Simulation summary

At the DFT-PBEsol level, intermetallic CaSrHg2 (Fm-3m, No. 225) (remark: without LO-TO splitting) shows a highest optical phonon frequency at Γ of 151 cm⁻¹.
At the DFT-PBE level, rocksalt scandium mononitride (-1.2% [110] uniaxial strain) (remark: without LO-TO splitting) shows a highest optical phonon frequency at Γ of 304 cm⁻¹. As measured, ScN (Fm-3m) has a highest zone-centre phonon of 340.7 cm⁻¹ (film, spectroscopic ellipsometry).
At the SevenNet-l3i5 (machine-learned potential) level, LiZn2Tl (I4/mmm) (remark: without LO-TO splitting) shows a highest optical phonon frequency at Γ of 294 cm⁻¹.
At the PET-OMat-S (machine-learned potential) level, intermetallic RuCo (Cm, No. 8) (remark: without LO-TO splitting) shows a highest optical phonon frequency at Γ of 253 cm⁻¹.
According to SevenNet-l3i5 (machine-learned potential), Li2AuAgZn2 (P-6m2) (remark: without LO-TO splitting) has a highest optical phonon frequency at Γ of 398 cm⁻¹.
According to DFT-PBEsol, anatase-type zirconium oxide (I41/amd, No. 141) (remark: without LO-TO splitting) has a highest optical phonon frequency at Γ of 618 cm⁻¹. Experiment gives ZrO2 (monoclinic, P21/c) a highest zone-centre phonon of 757 cm⁻¹ (highest Raman-active mode, Raman spectroscopy).
According to SevenNet-0 (machine-learned potential), Hg2CdSTe2 (Imm2, No. 44) (using the Hg2ZnSTe2 cell parameters) (remark: without LO-TO splitting) has a highest optical phonon frequency at Γ of 233 cm⁻¹.
At the Stillinger-Weber (force field) level, Cd2SSe (P-4m2, No. 115) (under +1.2% shear between [100] and [001]) (remark: without LO-TO splitting) shows a highest optical phonon frequency at Γ of 368 cm⁻¹.
According to DFT-PBEsol, CdZnSSe (Pmm2, No. 25) (remark: without LO-TO splitting) has a highest optical phonon frequency at Γ of 270 cm⁻¹.
According to DFT-PBEsol, beryllium (Be) (P63/mmc, No. 194) (under 12 GPa pressure) (remark: without LO-TO splitting) has a highest optical phonon frequency at Γ of 781 cm⁻¹.
According to DFT-PBE, CsCl-type ruthenium aluminide (biaxially strained by +1.5% in the (001) plane) (remark: without LO-TO splitting) has a highest optical phonon frequency at Γ of 302 cm⁻¹.
At the DFT-PBEsol level, a nanosheet of MoSTe (biaxially strained in plane by +1.5%) (remark: without LO-TO splitting) shows a highest optical phonon frequency at Γ of 410 cm⁻¹.
According to SevenNet-0 (machine-learned potential), a nanosheet of zirconium nitride chloride (ZrNCl) (uniaxial strain εyy = -0.75%, y in-plane and ⊥ shortest lattice vector) (remark: without LO-TO splitting) has a highest optical phonon frequency at Γ of 528 cm⁻¹.
At the PET-OMAD-S (machine-learned potential) level, Nb3W3Al2 (R32) (remark: without LO-TO splitting) shows a highest optical phonon frequency at Γ of 313 cm⁻¹.
At the PET-OMat-S (machine-learned potential) level, InGa2As2Sb (Imm2, No. 44) (+2% biaxial (001) strain at constant perpendicular cell length) (remark: without LO-TO splitting) shows a highest optical phonon frequency at Γ of 226 cm⁻¹.
At the DFT-PBEsol level, the indium gallium aluminum phosphide InGaAlP3 (P3m1, No. 156) (biaxially strained by -2% in the (0001) plane) (remark: without LO-TO splitting) shows a highest optical phonon frequency at Γ of 444 cm⁻¹.
According to rev-vdW-DF2, germanium(IV) iodide (GeI4) (P-43m, No. 215) (remark: without LO-TO splitting) has a highest optical phonon frequency at Γ of 230 cm⁻¹.
At the PBE+D3(BJ) level, SnPtS3Se (P3m1, No. 156) (remark: without LO-TO splitting) shows a highest optical phonon frequency at Γ of 329 cm⁻¹.
At the PET-OMat-S (machine-learned potential) level, In2Ga2SbAs3 (R3m, No. 160) (remark: without LO-TO splitting) shows a highest optical phonon frequency at Γ of 236 cm⁻¹.
According to PET-OMat-S (machine-learned potential), intermetallic Au7In3 (C2, No. 5) (remark: without LO-TO splitting) has a highest optical phonon frequency at Γ of 145 cm⁻¹.
According to DFT-PBE, TiSnO4 (Pnc2) (-0.8% uniaxial strain along [010]) (remark: without LO-TO splitting) has a highest optical phonon frequency at Γ of 755 cm⁻¹.
According to SevenNet-l3i5 (machine-learned potential), the hafnium titanium nitride HfTi4N5 (C2/m, No. 12) (remark: without LO-TO splitting) has a highest optical phonon frequency at Γ of 575 cm⁻¹.
According to DFT-PBEsol, GaAlCO (P3m1) (+3.6% uniaxial strain along [0001], other dimensions held) (remark: without LO-TO splitting) has a highest optical phonon frequency at Γ of 645 cm⁻¹.
At the DFT (r2SCAN) level, cubic Laves phase CaPd2 (remark: without LO-TO splitting) shows a highest optical phonon frequency at Γ of 250 cm⁻¹.